Simulation summary

In₅N₂Sb₃ (space group I4̄m2), ε_biax = -0.8% in the (001) plane by PBE → lattice constant a 4.107 Å, lattice constant c 31.74 Å, density 6.001 g/cm³, mean distance to the nearest neighbour 2.501 Å, shortest distance from N to its first shell of neighbours 2.297 Å, longest distance from N to its first shell of neighbours 2.311 Å
In6AlP4As3 (space group R3m) by r2SCAN → electron effective mass 0.06 electron masses
SrCoNiF7 (space group C2) by PBE+U → formation energy -2.84 eV per atom
wurtzite ZnO (space group P6₃mc), at a pressure of 10 GPa by PET-OMAD-S (machine-learned potential) → volume 11.1 Å³ per atom; vs measured: ZnO (P63mc) at ambient pressure: volume = 11.90 Å³/atom (293 K, diffraction)
ordered In₀.₇₅Ga₀.₂₅N (space group P4̄3m) by PET-OMat-S+D3(BJ) (machine-learned potential) → volume 14.6 Å³ per atom
GeI₂, 2D sheet, with the lattice vectors of SnI₂ by PBE → lowest optical phonon at the zone centre (negative if imaginary) -27.26 cm⁻¹
Cr₂Te₃ (space group P3̄1c), ε_biax = +1% in the (0001) plane by CHGNet 0.3.0 (machine-learned potential) → energy relative to the unstrained cell 0.452 meV/atom, mean in-plane stress, positive in tension 0.281 GPa
CdGe₃Cu₂O₆ (space group P4mm) by r2SCAN → density of states within about 0.4 eV of the Fermi level 0.185 states/eV per atom